| compound | space group | functional | volume per atom [A^3/atom] | experimental value |
|---|---|---|---|---|
| Tl2Ge2Se5 | C2/c | r2SCAN+rVV10 | 28.9 | volume = 29.15 Å³/atom (diffraction) |
| Mo | Pm-3n | r2SCAN+rVV10 | 15.8 | Mo (Im-3m): volume = 15.58 Å³/atom (diffraction) |
| Ta2CuS4 | P3m1 | r2SCAN+D4 | 17.7 | - |
| BiNi2Ho2 | Cmmm | r2SCAN meta-GGA | 20.6 | - |
| Nd5CSe4 | I4/m | r2SCAN+rVV10 | 25.1 | - |
| ScBiSe3 | Pnma | r2SCAN meta-GGA | 27.2 | - |
| Zn3Au9Ca2 | C222 | r2SCAN meta-GGA | 18.6 | - |
| Zr2Co2In | P4/mbm | r2SCAN meta-GGA | 17.4 | - |